At the SevenNet-0 (machine-learned potential) level, monoclinic TaNO (C2/m) (uniaxial strain ε = -1.5% along [010]) shows an average volume per atom of 13.7 Å^3/atom. As measured, unstrained TaNO (C2/m) has a volume of 13.51 Å³/atom (diffraction). At the DFT (r2SCAN) level, monoclinic CrPdO2 (C2/m) shows an average volume per atom of 11.2 Å^3/atom. At the SevenNet-0+D3(BJ) (machine-learned potential) level, monoclinic GeSi2N4 (Pm) (uniaxial strain ε = +3% along [100]) shows an average volume per atom of 11.2 Å^3/atom. At the rVV10 level, tetragonal chromous bromide (P42/mnm) (at 3 gigapascals) shows an average volume per atom of 24.6 Å^3/atom. At the PET-OMat-S (machine-learned potential) level, monoclinic Sc2YN3 (C2/m) (uniaxial strain ε = -0.75% along [010]) shows an average volume per atom of 12.5 Å^3/atom. According to DFT-LDA, rhombohedral Zn5STe4 (R3m) has an average volume per atom of 25.6 Å^3/atom. At the PBE+D3(BJ) level, monoclinic Sn4S4SeTe3 (Pm) shows an average volume per atom of 27.2 Å^3/atom. At the DFT (PBE) level, WSO6 (P4mm) shows an average volume per atom of 12.7 Å^3/atom. At the DFT-LDA level, ZrN (F-43m) shows an average volume per atom of 14.7 Å^3/atom. In the lab, ZrN (Fm-3m) shows a volume of 11.99 Å³/atom (diffraction). At the SevenNet-0 (machine-learned potential) level, hexagonal Fe3Mn (P-6m2) shows an average volume per atom of 10.8 Å^3/atom. At the DFT (PBEsol) level, cubic LaAlO3 shows an average volume per atom of 10.7 Å^3/atom. In the lab, it shows a volume of 11.11 Å³/atom (diffraction). At the MACE-MPA-0 (machine-learned potential) level, Mo4Cr4CN7 (P3m1) (+1% biaxial strain in the (0001) plane) shows an average volume per atom of 9.4 Å^3/atom.